Computed values

Task: estimate the MACE-MPA-0 (machine-learned potential) result for orthorhombic Ga2 Sc1 Zr1 in Pmmm (biaxially strained by -1% in the (001) plane).
Answer: cell volume per atom 18.6 A^3/atom

Q: What does MEAM (force field) give for tetragonal Co1 Fe1 Mn1 in I4mm?
A: The cell volume per atom is 11.7 A^3/atom.

Q: What does GGA-PBEsol give for MgCd3Te4 in Cm (+2.4% biaxial strain in the (010) plane)?
A: The cell volume per atom is 34.6 A^3/atom.

Q: What does PET-OMat-S (machine-learned potential) give for orthorhombic Co1 Ga4 Th1 in Cmcm (uniaxial strain ∥ [001]: -4.5%)?
A: The cell volume per atom is 17.8 A^3/atom.

Task: estimate the GGA-PBE result for hexagonal Cl3 Rb1 V1 in P6$_{3}$/mmc (biaxially strained by +2.25% in the (0001) plane).
Answer: cell volume per atom 28.7 A^3/atom
As measured, unstrained Cl3 Rb1 V1 (P63/mmc) has a volume of 25.77 Å³/atom (diffraction).

Q: What does GGA-PBE give for HgSiN2 in P3m1 (at 5 GPa)?
A: The cell volume per atom is 12.2 A^3/atom.

Task: estimate the PET-MAD-S 1.6 (machine-learned potential) result for rhombohedral Al5 As5 Ga2 P2 in R3m (uniaxial strain ∥ [1-100]: -4.5%).
Answer: cell volume per atom 21.7 A^3/atom

Q: What does GGA-PBE give for cubic Si7 Sn1 in P-43m?
A: The cell volume per atom is 22.1 A^3/atom.

Q: What does r²SCAN give for WMoPt2 in Pmm2?
A: The cell volume per atom is 15.2 A^3/atom.

Task: estimate the GGA-PBE result for α-titanium(III) oxide.
Answer: cell volume per atom 10.5 A^3/atom
Experiment gives it a volume of 10.53 Å³/atom (diffraction).

Task: estimate the vdW-DF2 result for cubic Cd1 Li3 in Fm-3m.
Answer: cell volume per atom 18.0 A^3/atom

Q: What does GGA-PBEsol give for rocksalt cadmium oxide?
A: The cell volume per atom is 12.9 A^3/atom.
In the lab, CdO (Fm-3m) shows a volume of 12.94 Å³/atom (diffraction).

Task: estimate the MACE-MPA-0 (machine-learned potential) result for GeSi4C in P3m1 (-1% biaxial strain in the (0001) plane).
Answer: cell volume per atom 17.2 A^3/atom

Task: estimate the MACE-MPA-0 (machine-learned potential) result for Co2FeSi in Fm-3m.
Answer: cell volume per atom 11.1 A^3/atom

Q: What does AM05 give for cubic Co1 Ti1 in Pm-3m (remark: not the ground state)?
A: The cell volume per atom is 12.6 A^3/atom.

Task: estimate the LDA result for tetragonal lead scandium tantalate in P4/mmm.
Answer: cell volume per atom 13.0 A^3/atom

Task: estimate the PET-MAD-S 1.6 (machine-learned potential) result for GeSSe in C2 (C2 order).
Answer: cell volume per atom 26.2 A^3/atom

Task: estimate the GGA-PBEsol result for orthorhombic N3 Nb1 Ta1 Ti1 in Imm2.
Answer: cell volume per atom 10.2 A^3/atom

Task: estimate the GGA-PBE result for trigonal tin dioxide in P3$_{2}$21.
Answer: cell volume per atom 18.3 A^3/atom
As measured, SnO2 (P42/mnm) has a volume of 11.92 Å³/atom (diffraction).

Q: What does GGA-PBE give for rhombohedral Fe2 Hf1 O6 Sr1 in R3 (biaxially strained by +1% in the (0001) plane)?
A: The cell volume per atom is 12.2 A^3/atom.

Task: estimate the GGA-PBEsol result for Y2TiAlO6 in Fm-3m.
Answer: cell volume per atom 10.6 A^3/atom

Q: What does GGA-PBE give for tetragonal O6 Pb2 Ti1 Zr1 in P4/mmm?
A: The cell volume per atom is 13.6 A^3/atom.

Task: estimate the GGA-PBEsol result for monoclinic B1 N4 Sc1 Y2 in Cm.
Answer: cell volume per atom 15.4 A^3/atom

Q: What does r²SCAN give for AlBNSb in Cm (-0.75% uniaxial strain along [010])?
A: The cell volume per atom is 15.7 A^3/atom.